orthorhombic Zn3HgSe2Te2 (Amm2, #38) by PBEsol -> volume 26.7 Å^3/atom
trigonal CaYCu2Ge2 (P-3m1, #164) by PET-OMAD-S (machine-learned potential) -> volume 19.1 Å^3/atom
Ga2Al2N3P (Cmm2) by r2SCAN -> volume 13.0 Å^3/atom
NaLi3N12 (C2/m) by r2SCAN -> volume 11.3 Å^3/atom
monoclinic Sc3ZrO6 (P2_1/m, #11) by MACE-MPA-0 (machine-learned potential) -> volume 11.3 Å^3/atom
trigonal Na2TiF6 (P-31m, #162) by HSE06 -> volume 13.1 Å^3/atom [observed: Na2TiF6 (P-3m1): volume = 13.93 Å³/atom (diffraction)]
tetragonal CoNi2 (I4_1/amd, #141) by r2SCAN -> volume 10.6 Å^3/atom
monoclinic Nb4Co3Ir (Pm, #6) by r2SCAN -> volume 14.9 Å^3/atom
orthorhombic CoCuInBi (Pmn2_1, #31) by r2SCAN -> volume 17.7 Å^3/atom
monoclinic NiPd3Ge4 (Cc, #9) by r2SCAN -> volume 15.5 Å^3/atom
monoclinic Nb2O5 (C2/m, #12) by HSE06 (remark: doubtful: a label or description may not fit the structure that was computed) -> volume 17.6 Å^3/atom [observed: Nb2O5 (C2/c): volume = 11.91 Å³/atom (diffraction)]
tetragonal YScCr2O8 (I-4m2, #119) by r2SCAN -> volume 12.4 Å^3/atom